Relaxed structures from a DFT study of F on S's site in CdS (P63mc)

They can include metastable forms and reference structures, such as a clean host or a free molecule. Learned potentials proposed many of the starting structures, and made any amorphous part.

A periodic cell (Cd24FS23, charge +1), relaxed in r2SCAN+rVV10 with forces of up to 0.11 eV/Å left:
48
Lattice="8.2872 0 -6.7361 -4.1436 7.1769 -6.7361 4.1436 7.1769 6.7361" pbc="T T T"
S 4.127 4.785 -7.585
S 2.119 8.387 -7.634
S 6.182 8.405 -7.638
Cd 6.186 6.006 -6.798
Cd 2.068 5.995 -6.744
Cd 4.147 9.572 -6.688
Cd 8.276 9.554 -6.747
S 6.241 5.941 -4.253
S -0.028 9.615 -4.251
S 6.282 13.201 -4.255
S 4.205 2.435 -4.199
F 8.319 2.42 -4.234
S -2.094 6.02 -4.194
S 2.048 6.018 -4.204
S 8.315 9.535 -4.206
S 4.166 9.582 -4.176
Cd 6.234 1.201 -3.409
Cd 4.129 4.842 -3.38
Cd 8.301 4.775 -3.424
Cd 6.241 8.34 -3.374
Cd -2.052 8.403 -3.416
Cd 2.053 8.415 -3.375
Cd 8.296 11.924 -3.38
Cd 0.078 11.994 -3.375
Cd 4.207 11.997 -3.374
Cd 2.113 1.236 -3.338
Cd -0.006 4.804 -3.334
S 8.284 4.74 -0.907
S 2.074 1.201 -0.769
S 0.006 4.778 -0.766
S 4.157 4.805 -0.85
S 2.069 8.384 -0.84
S 6.215 8.366 -0.839
S 10.37 8.38 -0.771
S 0.016 11.947 -0.845
S 4.157 11.961 -0.839
Cd 4.187 2.411 -0.059
Cd 10.355 5.942 -0.064
Cd 0.007 2.391 -0.001
Cd 2.099 6.004 -0.003
Cd 6.24 5.977 -0.013
Cd 4.147 9.567 0.008
Cd 8.263 9.578 -0.007
Cd 2.084 13.128 -0.001
S 2.095 5.942 2.541
S 6.279 6.025 2.528
S 4.164 9.585 2.561
Cd 2.106 8.356 3.397

A periodic cell (Cd24FS23, charge -1), relaxed in r2SCAN+rVV10 with forces of up to 0.20 eV/Å left:
48
Lattice="8.2872 0 -6.7361 -4.1436 7.1769 -6.7361 4.1436 7.1769 6.7361" pbc="T T T"
Cd 4.056 4.858 -10.117
S 4.106 4.778 -7.568
S 6.136 8.394 -7.579
S 2.069 8.371 -7.518
Cd 4.14 2.399 -6.691
Cd 2.051 5.997 -6.7
Cd 6.155 5.997 -6.696
Cd 0.002 9.568 -6.709
Cd 8.227 9.565 -6.726
Cd 4.081 9.619 -6.641
Cd 6.185 13.187 -6.585
F 9.138 2.255 -4.82
S 4.163 2.397 -4.173
S -2.088 5.976 -4.194
S 2.03 5.997 -4.151
S 6.232 6.004 -4.175
S 0.047 9.608 -4.158
S 8.27 9.611 -4.179
S 4.167 9.671 -4.101
S 6.249 13.49 -4.071
Cd 6.621 1.768 -3.356
Cd 8.02 4.151 -3.393
Cd -0.031 4.733 -3.359
Cd 4.146 4.803 -3.386
Cd 10.258 8.219 -3.373
Cd -2.013 8.368 -3.371
Cd 4.223 12.123 -3.356
Cd 2.107 8.402 -3.32
Cd 6.218 8.371 -3.33
S 2.128 1.159 -0.906
S -0.052 4.782 -0.813
S 4.101 4.792 -0.818
S 8.328 4.805 -0.797
S 2.024 8.33 -0.769
S 6.207 8.351 -0.783
S 10.35 8.37 -0.819
S 4.136 11.938 -0.805
S -0.049 11.978 -0.784
Cd 0.042 2.355 -0.141
Cd 6.224 5.925 0.005
Cd 4.114 9.538 0.021
Cd 2.057 13.15 -0.005
Cd 2.028 5.927 0.113
S 1.818 5.791 2.633
S 6.166 5.948 2.559
S 4.061 9.493 2.571
Cd 6.235 8.371 3.288
Cd 4.03 4.836 3.398
